Simulation summary

LDA run on ScIn2Ga2N5 (Cm) finished: calculated band gap = 1.20 eV
r²SCAN+D3(BJ) run on monoclinic S (C2/c, #15) finished: cell volume per atom = 24.5 Å3/atom [experiment: volume 24.55 Å³/atom (163 K, diffraction)]
optB88-vdW run on orthorhombic WVS4 (Pmma, #51), two-dimensional structure, 1 layer finished: density of states N(E) averaged over approximately EF ± 0.2 eV = 0.488 states/eV per atom
SG4 run on trigonal CaMg5As4(11-20) slab (P-3m1, #164), 8.6 Å film finished: IP = 4.22 eV
MACE-MPA-0+D3(BJ) (machine-learned potential) run on trigonal Mg2Al2Se5 (P-3m1, #164), Sn dopant on an Al site, 1 in 8 finished: ΔE_sub = 1.73 eV
TM run on hexagonal Mg3Ir2CuIn3(10-10) slab (P-62m, #189), 13.2 Å film (remark: doubtful) finished: density of states N(E) averaged over approximately EF ± 0.2 eV = 0.413 states/eV per atom
PET-OMat-S (machine-learned potential) run on monoclinic In3SbTe2 (C2/m, #12), P dopant on a Te site, 1 in 10 finished: ΔE_sub = 0.80 eV
r2SCAN run on Zr2Pt2GaAl (P-6m2), Ge substituting for Ga, 1 in 6 finished: ΔE_sub = 0.16 eV